First-principles data

Compound	Space group	Case	Theory	Remark	Result	measured
M-type LuTaO4	C2/c	Co substituting for Ta, 1 in 4	HSE06 hybrid DFT	-	theoretical max. energy gap near E_F 1.902 eV; theoretical energy gap between occupied and unoccupied states 1.902 eV; total spin moment per cell 2 μB; maximum site-projected spin moment 0.942 μB	-
LiF₂H	P6₃/mmc	neutral vacancy on the F sublattice, 32 atoms/cell	ωB97X	-	theoretical max. energy gap near E_F 8.111 eV; theoretical energy gap between occupied and unoccupied states 8.111 eV; total spin moment per cell 1 μB; maximum site-projected spin moment 0.336 μB	-
BaTiAs2O8	C2/m	-	HISS	-	theoretical max. energy gap near E_F 5.309 eV; theoretical energy gap between occupied and unoccupied states 5.309 eV	-
brownmillerite C2A	-	-	AM05	-	theoretical max. energy gap near E_F 3.774 eV; theoretical energy gap between occupied and unoccupied states 3.774 eV	-
NaLi2AsO4	Pmn21	Pt substituting for Li, 12.5% Pt	GW (G0W0 from HSE06)	-	theoretical max. energy gap near E_F 3.914 eV; theoretical energy gap between occupied and unoccupied states 3.914 eV	-
β-Ga2O3	C2/m	Ta substituting for Ga (4-fold site), 1 in 16	DFT (PBEsol)	doubtful: the moment doesn't fit the electron count, so bands are partly filled on this k-mesh	theoretical max. energy gap near E_F 2.127 eV; theoretical energy gap between occupied and unoccupied states 0.000 eV	undoped Ga2O3 (C2/m): band gap 4.9 eV (direct)
chalcopyrite copper aluminium disulphide	I4̄2d	substitutional Pt impurity at the Cu site, substituted fraction x = 1/8	r2SCAN meta-GGA	-	theoretical max. energy gap near E_F 1.740 eV; theoretical energy gap between occupied and unoccupied states 0.000 eV	undoped CuAlS2 (chalcopyrite, I-42d): band gap 3.49 eV (direct)
MgAl₁₀O₁₆	R3m	substitutional N impurity at the O site (site 1 of 8), substituted fraction x = 1/16	DFT-LDA	-	theoretical max. energy gap near E_F 3.971 eV; theoretical energy gap between occupied and unoccupied states 0.000 eV	-
FePS	P2₁/c	-	SG4	-	theoretical max. energy gap near E_F 0.635 eV; theoretical energy gap between occupied and unoccupied states 0.635 eV	band gap 0.25 eV (arsenopyrite type, ceramic, thermal gap, from data above 500 K, resistivity versus temperature)
In7Te10	R32	Pb substituting for In (site 1 of 3), 1 in 14	WC	doubtful	theoretical max. energy gap near E_F 0.359 eV	-
chalcopyrite zinc tin diarsenide	-	substitutional Mg impurity at the Sn site, substituted fraction x = 1/8	HSE06 hybrid DFT	-	theoretical max. energy gap near E_F 0.638 eV; theoretical energy gap between occupied and unoccupied states 0.000 eV	undoped ZnSnAs2 (I-42d): band gap 0.7 eV
RhAsS	Pca2₁	substitutional Ru impurity at the Rh site, substituted fraction x = 1/8	HSE06 hybrid DFT	-	theoretical max. energy gap near E_F 1.766 eV; theoretical energy gap between occupied and unoccupied states 0.000 eV	undoped RhAsS (phase not stated): band gap 1.2 eV
RbZn4P3	R-3m	neutral P vacancy (4-fold site), 32-atom cell	HSE06 hybrid DFT	-	theoretical max. energy gap near E_F 0.245 eV; theoretical energy gap between occupied and unoccupied states 0.000 eV	-
GaAl₂PAs₂	P3m1	substitutional Sb impurity at the P site (next to 1 Al and 3 Ga), substituted fraction x = 1/8	DFT (PBEsol)	-	theoretical max. energy gap near E_F 0.986 eV; theoretical energy gap between occupied and unoccupied states 0.986 eV	-
Li₇TaO₆	R3	substitutional Zn impurity at the Li site (site 2 of 3), substituted fraction x = 1/14	HSE06 hybrid DFT	-	theoretical max. energy gap near E_F 3.578 eV; theoretical energy gap between occupied and unoccupied states 1.384 eV; total spin moment per cell 1 μB; maximum site-projected spin moment 0.111 μB	-
cotunnite-type calcium difluoride	-	-	evGW0@r2SCAN	-	theoretical max. energy gap near E_F 11.68 eV; theoretical energy gap between occupied and unoccupied states 11.68 eV	CaF2 (Fm-3m): band gap 11.8 eV (indirect)
wakefieldite (yttrium vanadate)	-	substitutional Pt impurity at the Y site, substituted fraction x = 1/6	r2SCAN meta-GGA	doubtful	theoretical max. energy gap near E_F 1.677 eV	undoped YVO4 (zircon, I41/amd): band gap 3.8 eV (single crystal, optical absorption and reflectance)
4H-stannic sulfide	P6₃mc	substitutional Rh impurity at the Sn site, substituted fraction x = 1/8	OFR2	-	theoretical max. energy gap near E_F 0.936 eV; theoretical energy gap between occupied and unoccupied states 0.000 eV	undoped SnS2 (4-layer polytype, P63mc): band gap 2.22 eV (optical absorption)
ordered ZnS₀.₇₅Te₀.₂₅	P4̄m2	neutral Te on the S site (site 2 of 2), 32 atoms/cell	DFT (PBEsol)	-	theoretical max. energy gap near E_F 1.138 eV; theoretical energy gap between occupied and unoccupied states 1.138 eV	-
Sn₃Ge₄Te₇	Cm	-	M06-SX	-	theoretical max. energy gap near E_F 0.699 eV; theoretical energy gap between occupied and unoccupied states 0.699 eV	-
Cu₄In₃GaO₈	P2/m	substitutional N impurity at the O site (site 3 of 4), substituted fraction x = 1/16	HSE06 hybrid DFT	-	theoretical max. energy gap near E_F 0.886 eV; theoretical energy gap between occupied and unoccupied states 0.000 eV; total spin moment per cell 1 μB; maximum site-projected spin moment 0.356 μB	-
tellurantimony (diantimony tritelluride)	-	substitutional Lu impurity at the Sb site, substituted fraction x = 1/14	r2SCANh	-	theoretical max. energy gap near E_F 0.916 eV; theoretical energy gap between occupied and unoccupied states 0.916 eV	undoped Sb2Te3 (R-3m): band gap 0.3 eV (300 K)
Ag2HgSnS3Te	Cm	-	HSE06 hybrid DFT	-	theoretical max. energy gap near E_F 0.701 eV; theoretical energy gap between occupied and unoccupied states 0.701 eV	-
Ba₂Ag₂SeTeF₂	P4mm	-	r2SCAN0	-	theoretical max. energy gap near E_F 3.217 eV; theoretical energy gap between occupied and unoccupied states 3.217 eV	-